DFT results

Calculations on BaCrNiAs2 (I-4m2) (+3.6% isotropic strain within the (100) plane) with PET-OMat-S (machine-learned potential) (remark: without LO-TO splitting) yield a highest-frequency Γ mode without LO–TO splitting of 267 cm⁻¹. Calculations on InAl2As2Bi (Pm) with SevenNet-0+D3(BJ) (machine-learned potential) (remark: without LO-TO splitting) yield a highest-frequency Γ mode without LO–TO splitting of 320 cm⁻¹. Calculations on MgZrF6 (R-3) with revPBE0+SOC (remark: without LO-TO splitting) yield a highest-frequency Γ mode without LO–TO splitting of 643 cm⁻¹. With DFT (PBEsol), we obtain for CaRh3SiGe (P-6m2) (remark: without LO-TO splitting) a highest-frequency Γ mode without LO–TO splitting of 404 cm⁻¹. With PET-OMat-S (machine-learned potential), we obtain for Sc4GaAs5 (Imm2) (remark: without LO-TO splitting) a highest-frequency Γ mode without LO–TO splitting of 273 cm⁻¹. Calculations on AgAuSn8 (C222) (-2% isotropic strain within the (100) plane) with PET-OMat-S (machine-learned potential) (remark: without LO-TO splitting) yield a highest-frequency Γ mode without LO–TO splitting of 136 cm⁻¹. With vdW-DF3-opt2, we obtain for BeZn2S3 (Imm2) (remark: without LO-TO splitting) a highest-frequency Γ mode without LO–TO splitting of 539 cm⁻¹. Calculations on In2GaAl2Sb5 (R3m) (at 1 GPa) with DFT (r2SCAN) (remark: without LO-TO splitting) yield a highest-frequency Γ mode without LO–TO splitting of 328 cm⁻¹. Calculations on InPb (P4/mmm) (at the lattice parameters of InSn) with hybrid DFT (HSE06) (remark: without LO-TO splitting) yield a highest-frequency Γ mode without LO–TO splitting of 83 cm⁻¹. Calculations on magnetite (Fe3O4) (Fd-3m) (+1.5% uniaxial strain along [001]) with DFT (r2SCAN) (remark: without LO-TO splitting) yield a highest-frequency Γ mode without LO–TO splitting of 614 cm⁻¹. In the lab, unstrained Fe3O4 (magnetite (inverse spinel), Fd-3m) shows a highest zone-centre phonon of 667 cm⁻¹ (micro-Raman). With MACE-MPA-0 (machine-learned potential), we obtain for Cu5Ge (R32) (remark: without LO-TO splitting) a highest-frequency Γ mode without LO–TO splitting of 227 cm⁻¹. Calculations on Ca4Sn2SeO7 (Pm) with MACE-MPA-0 (machine-learned potential) (remark: without LO-TO splitting) yield a highest-frequency Γ mode without LO–TO splitting of 531 cm⁻¹. Calculations on MoNi (P4/mmm) with DFT (LDA) (remark: without LO-TO splitting) yield a highest-frequency Γ mode without LO–TO splitting of 248 cm⁻¹. With MACE-MPA-0 (machine-learned potential), we obtain for LiAgMgSiSe3Te (P1) (remark: without LO-TO splitting) a highest-frequency Γ mode without LO–TO splitting of 378 cm⁻¹. Calculations on ZrRu4Zn2Ge (P4/mmm) with DFT (PBEsol) (remark: without LO-TO splitting) yield a highest-frequency Γ mode without LO–TO splitting of 264 cm⁻¹. With PET-OMat-S (machine-learned potential), we obtain for ReCrB2 (Amm2) (remark: without LO-TO splitting) a highest-frequency Γ mode without LO–TO splitting of 732 cm⁻¹.